DFT results

Q: What does vdW-DF-C09 give for Nb2AsP [Imm2, orthorhombic] (ε_biax = +1.6% in the (001) plane)?
A: The volume is 16.9 Å³ per atom.

Task: estimate the PBEsol result for a sheet of SnS2 (biaxial in-plane strain ε = +3%).
Answer: lowest optical phonon at the zone centre (negative if imaginary) 190.4 cm⁻¹

Task: estimate the WC result for HgMgSe2 [P3m1, trigonal].
Answer: shear modulus (Hill average) 12.07 GPa, Young's modulus (Hill average) 33.42 GPa, elastic constant C11 67.01 GPa, elastic constant C12 43.81 GPa and elastic constant C13 36.22 GPa

Task: estimate the PBEsol result for anti-CdCl2-type Cs2O [R-3m, rhombohedral] (ε_biax = -2.25% in the (0001) plane).
Answer: strain normal to the (0001) plane 2.392 %

Task: estimate the revTPSS result for Cu2CsBr3 [Cmcm, orthorhombic].
Answer: computed band gap 1.96 eV
As measured, it has an optical gap of 3.89 eV (powder, photoluminescence excitation peak at room temperature).

Task: estimate the r2SCAN result for HfSiO4 [Fmmm] (-2.4% uniaxial strain along [010], other dimensions held).
Answer: hole mass (harmonic mean over directions) 1.793 m_e, energy relative to the unstrained cell 5.815 meV/atom and uniaxial stress, positive in tension -3.051 GPa

Q: What does r2SCAN give for a sheet of GeBi2S2Te2 (εyy = +3.2%, other strain components zero, y in-plane and ⊥ shortest lattice vector) (remark: doubtful)?
A: The ionization energy is 5.79 eV.

Task: estimate the PBE+D3 result for ZnHg2Cd2Te5 [Imm2, orthorhombic].
Answer: volume 33.6 Å³ per atom

Task: estimate the LDA result for GeGa2S4 [R-3m, rhombohedral] (pressurized to 2 GPa).
Answer: density of states within about 0.2 eV of the Fermi level 0.160 states/eV per atom

Q: What does LDA give for ZnTe [F-43m]?
A: The volume is 27.3 Å³ per atom.
As measured, it has a volume of 28.22 Å³/atom (diffraction).

Q: What does LDA give for CdGe2Br6 [P-3m1]?
A: The formation energy is -0.97 eV per atom.

Task: estimate the GFN1-xTB (tight binding) result for Ti3ZrO8 [Cm, monoclinic] (ε_biax = -1% in the (100) plane) (remark: doubtful).
Answer: hole mass (harmonic mean over directions) 4.016 m_e

Q: What does PBE give for Ga4PAs3 [Pmm2, orthorhombic]?
A: The transverse speed of sound in a polycrystal is 2.970 km/s and the elastic Debye temperature is 343.4 K.

Task: estimate the PBEsol result for WK2O4 [C2/m, monoclinic].
Answer: volume 18.1 Å³ per atom
In experiments on it, the volume is 18.36 Å³/atom (diffraction).

Q: What does LDA give for W3NbSe8 [Pm, monoclinic]?
A: The density of states within about 0.4 eV of the Fermi level is 0.366 states/eV per atom.

Task: estimate the PET-OMat-S (machine-learned potential) result for Ru4SbP [P4mm, tetragonal].
Answer: elastic constant C44 31.32 GPa, Poisson's ratio (Hill average) 0.361, longitudinal speed of sound in a polycrystal 5.209 km/s, transverse speed of sound in a polycrystal 2.431 km/s and elastic Debye temperature 326.7 K

Task: estimate the GFN1-xTB (tight binding) result for 4H-Ge.
Answer: shear modulus (Hill average) 30.66 GPa, Young's modulus (Hill average) 80.23 GPa, elastic constant C11 113.0 GPa, elastic constant C12 54.12 GPa, elastic constant C13 42.58 GPa and elastic constant C33 122.8 GPa
Measurements on Ge (Fd-3m) find a shear modulus of 55 GPa (polycrystal, 298 K) and a Young's modulus of 138 GPa.

Q: What does PBE give for MnPtNi6 [P4/mmm] (at 20 GPa)?
A: The volume is 10.8 Å³ per atom.

Q: What does PBE+U give for a sheet of CoBrCl?
A: The ionization energy is 6.48 eV.

Q: What does HSE06 give for a sheet of Sc2BiSbSe4Te2 (+1% biaxial strain in its plane)?
A: The computed band gap is 1.73 eV.

Task: estimate the PBEsol result for a sheet of SnSb2S2Te2 (+1% biaxial strain in its plane) (remark: doubtful).
Answer: electron affinity 4.27 eV

Q: What does r2SCAN give for cubic perovskite ZrPbO3 (starting symmetry: Pmmm)?
A: The volume is 14.3 Å³ per atom.
Experimentally, ZrPbO3 (Pbam) has a volume of 14.27 Å³/atom (100 K, diffraction).

Q: What does LDA give for Ru2NiCu [Cm]?
A: The density is 11.25 g/cm³, the mean distance to the nearest neighbour is 2.489 Å, the lattice constant a is 9.154 Å, the lattice constant b is 2.641 Å, the lattice constant c is 4.392 Å and the β of the conventional cell is 115.6 °.

Task: estimate the PET-OMat-S (machine-learned potential) result for SnCdNa2 [P63/mmc, hexagonal].
Answer: volume 28.6 Å³ per atom
Experimentally, it has a volume of 27.25 Å³/atom (diffraction).